MgLa2GeO6 (R-3) | r²SCAN | length of lattice vector a: 5.521 Å | lattice constant c: 13.33 Å | density: 6.663 g/cm^3 | average nearest-neighbour interatomic distance: 2.019 Å
LaH$_{2}$I (P$\bar{3}$m1) | rVV10 (remark: without LO-TO splitting) | highest optical phonon frequency at Γ: 1021 cm-1
Mn$_{2}$AlSi (manganese aluminum silicide) (I4mm) | AM05 (remark: doubtful: it includes the strain energy of another functional's geometry) | formation energy per atom: -0.33 eV per atom
black phosphorus | r2SCAN+rVV10 | electronic DOS in a window of about ±0.2 eV centered on the Fermi energy: 0.013 states/eV per atom
zirconium monosulfide (P4/nmm), -0.8% equibiaxial strain in (110) | r²SCAN | strain perpendicular to the (110) plane: 0.267 %
ScTiW intermetallic (Imma) | r²SCAN | electronic DOS in a window of about ±0.2 eV centered on the Fermi energy: 1.920 states/eV per atom | Drude ħω_p (rms average over x, y and z): 3.601 eV | directionally averaged resistivity–mean free path product: 8.957 10⁻¹⁶ Ω m²
V9Ti2Re (Cmmm) | r²SCAN | distance from vanadium to the furthest atom in its first coordination sphere: 3.190 Å
zinc-blende aluminum nitride, -3% equibiaxial strain in (001) | r²SCAN | strain energy E$_{s}$: 19.67 meV atom⁻¹ | direction-averaged in-plane stress σ$_{ip}$ (positive for tension): -10.34 GPa
La$_{2}$Zr$_{2}$O$_{5}$S$_{2}$ (I4/mmm), at 6 GPa | GGA-PBEsol | calculated electronic band gap: 2.00 eV
α-ThSi2-type lanthanum disilicide | r²SCAN | lowest zone-center optical phonon frequency (negative if imaginary): 106.6 cm-1
RuGe$_{2}$ (ruthenium germanide) (C2/m) | HSE (remark: doubtful) | calculated direct gap E$_{g}$,dir: 0.562 eV
ZrSSe (P2$_{1}$/m) | HSE06+D3 | cell volume per atom: 24.8 Å³ per atom
Ga2AlP2Sb (I-4m2) | r²SCAN | length of lattice vector a: 4.026 Å | lattice constant c: 16.99 Å | density: 4.224 g/cm^3 | average nearest-neighbour interatomic distance: 2.432 Å
Al$_{5}$As$_{3}$Sb$_{2}$ (Imm2) | HSE | calculated electronic band gap: 1.37 eV
Mo$_{2}$S$_{2}$SeTe (Cm), -1% equibiaxial strain in (100) | HSE06+D3(BJ) | lowest zone-center optical phonon frequency (negative if imaginary): 118.7 cm-1
La2RhAu (Amm2) | PET-MAD-S 1.6 (machine-learned potential) | cell volume per atom: 25.4 Å³ per atom
3R-WS2 (R3m), +2.4% uniaxial strain along [1-100], other dimensions held | SCAN+rVV10 | strain energy E$_{s}$: 7.173 meV atom⁻¹ | uniaxial stress (tension positive): 5.731 GPa
TiNbCu$_{3}$Al intermetallic (Amm2) | HSE | formation energy per atom: -0.02 eV per atom
Ga$_{2}$Al$_{2}$As$_{3}$Sb (Fmm2) | GGA-PBEsol | lowest zone-center optical phonon frequency (negative if imaginary): 72.08 cm-1
CrB-type niobium monoboride (Cmcm) | HSEsol | cell volume per atom: 11.1 Å³ per atom; vs lab value: volume 11.39 Å³/atom (diffraction)
B$_{5}$P$_{3}$BiSb (R3m) | GGA-PBEsol | cell volume per atom: 14.4 Å³ per atom
SrPtO$_{3}$ (strontium platinum oxide) (P6$_{3}$mc) | GGA-PBEsol | ε(0): 13.8
BaSrSn$_{2}$N$_{4}$ (barium strontium tin nitride) (I$\bar{4}$) | PET-OMAD-S (machine-learned potential) | formation energy per atom: -0.41 eV per atom
CoAu$_{2}$In$_{2}$ intermetallic (P3m1) | r²SCAN | formation energy per atom: -0.03 eV per atom